compound  space group  functional  bulk modulus B<sub>0</sub> [GPa]  lab value
BaPtWO6  P312  DFT (r2SCAN)  99  -
Rb3NaBe2H8  P-3m1  DFT (r2SCAN)  21  -
EuAl  Pmmn  DFT (r2SCAN)  39  -
La5Ge2Bi2  Cmce  r2SCAN+rVV10  49  -
Ag<sub>2</sub>CuAlTe<sub>4</sub>  I-4  r2SCAN+rVV10  53  -
EuAgBi  P6<sub>3</sub>/mmc  r2SCAN+rVV10  46  -
K<sub>3</sub>As  P6<sub>3</sub>/mmc  r2SCAN+rVV10  16  -
Yb<sub>2</sub>MgSi<sub>2</sub>  P4/mbm  DFT (r2SCAN)  62  -
Mg3MnCl8  R-3m  r2SCAN+U+rVV10  24  -
YMgCuAg  F-43m  DFT (r2SCAN)  73  -
ordered Sr<sub>0.25</sub>Ca<sub>0.75</sub>Pd<sub>2</sub>  R3m  DFT (r2SCAN)  101  -
Os<sub>2</sub>B<sub>3</sub>  P6<sub>3</sub>/mmc  DFT (r2SCAN)  356  bulk modulus = 397 GPa (powder, synchrotron XRD in a diamond anvil cell to 358 GPa)
Sc<sub>2</sub>MgPt<sub>2</sub>  Immm  DFT (r2SCAN)  120  -
BaCu<sub>2</sub>BS<sub>4</sub>  I-42m  DFT (r2SCAN)  74  -
Mg3Cr3O8  R-3m  r2SCAN+U  178  -
TiTaAl<sub>2</sub>  P4/mmm  DFT (r2SCAN)  145  -
LaAg<sub>4</sub>Al  Cmmm  DFT (r2SCAN)  87  -
NdZnSbO  P4/nmm  DFT (r2SCAN)  70  -
Dy<sub>2</sub>NiSn<sub>6</sub>  Cmmm  DFT (r2SCAN)  70  -
VNiAl  Cmcm  DFT (r2SCAN)  156  -
NiPdZn<sub>2</sub>  P4/mmm  DFT (r2SCAN)  165  -
Ca2BiSb2  Immm  r2SCAN+rVV10  47  -
Ba<sub>2</sub>InGe<sub>3</sub>  Cm  DFT (r2SCAN)  43  -
MgCo<sub>4</sub>O<sub>8</sub>  C2/m  r2SCAN+U  115  -
La2Pt4CuGa3  P-4m2  DFT (r2SCAN)  130  -
AgAlP<sub>2</sub>S<sub>6</sub>  Fdd2  DFT (r2SCAN)  28  -
Nb<sub>2</sub>CSeS  P3m1  r2SCAN+rVV10  73  -
C<sub>12</sub>H<sub>13</sub>F<sub>3</sub>N<sub>2</sub>O<sub>5</sub>  P1  r2SCAN+rVV10  18  -
Fe2NiPt6  Fmmm  DFT (r2SCAN)  240  -
Pb<sub>2</sub>(C<sub>2</sub>O<sub>4</sub>)Cl<sub>2</sub>  C2/m  DFT (r2SCAN)  36  -
Ca<sub>2</sub>CoZrO<sub>6</sub>  P2<sub>1</sub>/c  r2SCAN+U  179  -
K<sub>2</sub>ThMo<sub>3</sub>O<sub>12</sub>  C2/c  DFT (r2SCAN)  39  -